Simulation summary

- Sc4HfN5 (space group Immm), (105) surface: DFT (r2SCAN) surface energy 1.47 J/m2
- YPd2Si (space group Pnma, No. 62): DFT (r2SCAN) mass density 7.82 g cm⁻³, energy above the lowest-energy combination of other phases -12 meV/atom, cohesive energy per atom 5.25 eV per atom, Fermi-level density of states 0.36 per eV per atom
- Zr3TiMo8O32 (space group C2, No. 5): DD-r2SCANH with spin-orbit coupling calculated band gap 4.82 eV
- ScCuIn2 (space group I4/mmm): DFT (r2SCAN) ΔEf -0.38 eV per atom
- wurtzite-kesterite Ag2ZnSiS4, neutral point defect V_S, S-rich: DFT (r2SCAN) defect formation enthalpy ΔHf 2.52 eV
- MgW15Rh48 (space group Fmm2): DFT (r2SCAN) ΔEf -0.29 eV per atom
- ordered Mg0.5Cd0.5Te (space group I-42d, No. 122): r2SCAN+rVV10 ΔEf -0.77 eV per atom
- ordered Mn3Ge0.5Si0.5 (space group C2/m, No. 12): DFT (r2SCAN) (remark: 75% if the elements aren't told apart) proportion of the equilibrium particle surface occupied by the dominant facet type 41 %
- HfSe2 (space group P-3m1, No. 164), point defect P_i: the study of a defect (r2SCAN+rVV10, against HSE06's band edges) ΔEf of the defect at midgap under optimal growth conditions for its formation 2.70 eV, formation energy of the interstitial with the Fermi level at midgap, referenced to the pure element 2.70 eV
- CdAlSbTe (space group Pmn2_1, No. 31): DFT (r2SCAN) cell volume per atom 32.0 Å^3/atom
- CrCu47Sn16 (space group Cm, No. 8), dilute Cr solute: DFT (r2SCAN) dissolution energy of the dopant 0.48 eV, dopant solution enthalpy ΔH_sol at the solid solubility limit 0.48 eV, change in supercell volume induced by a single dopant atom 4.3 Å³, Eb (solute–vacancy) 0.00 eV
- 6H-SiC (space group P63mc), Ni on Si's site: r2SCAN, against HSE06's band edges donor ionization energy 2.06 eV, acceptor CTL w.r.t. VBM 1.32 eV, deepest defect level measured from the nearest band edge 1.32 eV
- BaAl2Te4 (space group P4/nbm): HSE06 with spin-orbit coupling where it matters, averaged at 300 K, over all directions average hole effective mass (HSE06) 0.71 m_0
- BiZn24V15O64 (space group Cm, No. 8): hybrid DFT (HSE06) calculated fundamental gap including spin–orbit effects 2.96 eV
- Hf15Ti16MnAl16 (space group P-3m1, No. 164), no spin: DFT (r2SCAN) ΔEf -0.31 eV per atom
- CaGaSn (space group P6_3/mmc, No. 194): DFT (r2SCAN) G 33 GPa, elastic modulus (E) 81 GPa
- Hg2GeTe4 (space group I-42m, No. 121): hybrid DFT (HSE06) calculated direct band gap 1.15 eV, calculated fundamental gap including spin–orbit effects 0.83 eV [measured: Hg2GeTe4 (I-4): band gap = 0.4 eV (polycrystal, Goldsmid-Sharp estimate from the measured Seebeck maximum)]
- Ba2ZnSb2 (space group Ibam): the study of doping limits (r2SCAN+rVV10, against HSE06's band edges) E_CBM − E_pin for n-type doping 0.07 eV, E_pin(p-type) − E_VBM -0.38 eV
- YSc3O6 (space group Ibca, No. 73): evGW0 from r2SCAN Eg^dir (evGW₀) 6.94 eV
- V3C (space group Cmcm, No. 63): DFT (r2SCAN) net magnetic moment μ 0.00 μB/atom
- Ba7W16AsO48 (space group P1, No. 1): r2SCAN+U mass density 7.05 g cm⁻³, energy above the lowest-energy combination of other phases 114 meV/atom
- TiSi26C27 (space group F-43m, No. 216): r2SCANh mass density 3.27 g cm⁻³, energy above the lowest-energy combination of other phases 45 meV/atom
- CuSn2As3 (space group Cc, No. 9), (11-1) surface: DFT (r2SCAN) surface energy 0.60 J/m2
- Nb4SiC3 (space group P63/mmc), neutral Si vacancy, Si-rich: DFT (r2SCAN) defect formation enthalpy ΔHf 0.53 eV